Calculated properties

| Compound | Space group | System | Method | Result | observed |
|---|---|---|---|---|---|
| NbWAlC | P6₃mc | - | PBE | calculated energy band gap 0.0 eV | - |
| ordered TlBiTe₀.₅Se₁.₅ | Cm | - | PBE | electron effective mass 0.12 mₑ | - |
| cassiterite (SnO₂) | - | pressure: 4 GPa | PBEsol | a 4.735 Å; unit-cell edge length c 3.210 Å; density ρ 6.955 g/cc; average nearest-neighbour interatomic distance 2.050 Å; minimum first-shell distance around O 2.050 Å; longest O bond length in the first coordination shell 2.064 Å | SnO2 (P42/mnm) at ambient pressure: density 7 g/cm³ (288 to 298 K); SnO2 (rutile, P42/mnm) at ambient pressure: a = 4.737, c = 3.186 Å (298 K) |
| TaNbMoP₃ | P3m1 | - | PET-OMat-S (machine-learned potential) | c44 181.7 GPa; VRH Poisson's ratio 0.237; longitudinal wave velocity of the polycrystalline aggregate 6.610 km/s; polycrystalline transverse sound velocity 3.881 km/s; θ_D^el 513.5 K | - |
| tetragonal SiS₂ | - | - | PBEsol | a 5.499 Å; unit-cell edge length c 8.606 Å; density ρ 2.353 g/cc; average nearest-neighbour interatomic distance 2.141 Å; minimum first-shell distance around Si 2.141 Å; longest Si bond length in the first coordination shell 2.141 Å | a = 5.42, c = 8.718 Å (diffraction); SiS2 (Ibam): density 2020 kg/m³ (298 K) |
| hcp Cd | P63/mmc | +3% shear strain between [0001] and [11-20] | PBEsol | average nearest-neighbour interatomic distance 2.967 Å; minimum first-shell distance around Cd 2.967 Å; longest Cd bond length in the first coordination shell 3.273 Å | - |
| c-BP | - | pressure: 5 GPa | PBE | electron effective mass 0.31 mₑ | BP (zincblende, F-43m) at ambient pressure: electron mass 0.67 m_e (300 K) |
| BAlP2 | P3m1 | - | PBEsol | lowest q = 0 optical phonon frequency ν_opt (minus sign if imaginary) 119.2 cm⁻¹; average lattice thermal conductivity at 300 K 54.78 W/(m·K); lattice thermal conductivity κ_⊥ (normal to c) at 300 K 58.80 W/(m·K); lattice thermal conductivity parallel to c (300 K) 46.75 W/(m·K); κ_l,avg (300 K, no isotope scattering) 55.57 W/(m·K) | - |